Simulation summary

1. zircon-type lutetium orthovanadate (I41/amd, no. 141): r²SCAN+rVV10 incompressibility 156 GPa [experimental value: bulk modulus = 147 GPa (powder, high-pressure X-ray diffraction in methanol-ethanol)]
2. cubic V6SnAs (Pm-3, no. 200): r²SCAN incompressibility 189 GPa
3. stannite-type Cu2CdGeTe4: r²SCAN incompressibility 51 GPa
4. rhombohedral Zr2Te3 (R-3, no. 148): r²SCAN incompressibility 54 GPa
5. triclinic Cu3ZrSe3 (P-1, no. 2): r²SCAN+rVV10 incompressibility 71 GPa
6. tetragonal BaGa3Sn (I4mm, no. 107): r²SCAN incompressibility 49 GPa
7. Zr2O (P312): r²SCAN incompressibility 164 GPa
8. Hg-1212 (Hg-1212): r²SCAN incompressibility 88 GPa [experimental value: Ba2CaCu2HgO6 (Hg-1212, P4/mmm): bulk modulus = 84 GPa (optimally doped)]
9. rhombohedral NiIr3B3 (R-3, no. 148): r²SCAN incompressibility 258 GPa
10. monoclinic Na2Ni2C12O12·2H2O (P21/c, no. 14): r²SCAN incompressibility 51 GPa
11. rhombohedral Ni2GaGe3 (R3m, no. 160): r²SCAN incompressibility 122 GPa
12. cubic Co2FePb (Fm-3m, no. 225): r²SCAN incompressibility 161 GPa
13. rhombohedral Sc5InN4 (R-3m, no. 166): r²SCAN incompressibility 152 GPa
14. Mg2RuZn3 (R-3m): r²SCAN incompressibility 102 GPa
15. tetragonal Li2PtGe2 (I41/amd, no. 141): r²SCAN incompressibility 81 GPa
16. monoclinic Ag2SiS3 (P21/c, no. 14): r²SCAN incompressibility 42 GPa
17. monoclinic SnSeS (P21/c, no. 14): r²SCAN+rVV10 incompressibility 14 GPa
18. Sc7Ir2S2 (Imm2): r²SCAN incompressibility 98 GPa
19. rhombohedral Mg2SeS (R-3m, no. 166): r²SCAN incompressibility 72 GPa
20. monoclinic Y2PdGe (P21/m, no. 11): r²SCAN incompressibility 86 GPa
21. cubic Nb2ReOs (Fm-3m, no. 225): r²SCAN incompressibility 283 GPa
22. Sc4As2O (I4/mmm): r²SCAN+rVV10 incompressibility 110 GPa
23. tetragonal Eu4In2N (I41/amd, no. 141): r²SCAN incompressibility 43 GPa
24. rhombohedral Tm3CrO6 (R-3, no. 148): r²SCAN+U incompressibility 175 GPa
25. rhombohedral La2SeF4 (R-3m, no. 166): r²SCAN incompressibility 99 GPa
26. tetragonal Cu2ZnO4 (I41/amd, no. 141): r²SCAN+U+rVV10 incompressibility 109 GPa
27. orthorhombic MnNi2 (Cmmm, no. 65): r²SCAN incompressibility 176 GPa
28. orthorhombic SrMg5Ge2 (Immm, no. 71): r²SCAN incompressibility 46 GPa
29. V5Mn4Os (P4/mmm): r²SCAN incompressibility 111 GPa
30. tetragonal HoRh2Sn (I4/mmm, no. 139): r²SCAN incompressibility 154 GPa
31. orthorhombic Y6SnS4 (Cmcm, no. 63): r²SCAN incompressibility 84 GPa
32. orthorhombic sodium tantalate (Pnma, no. 62): r²SCAN incompressibility 87 GPa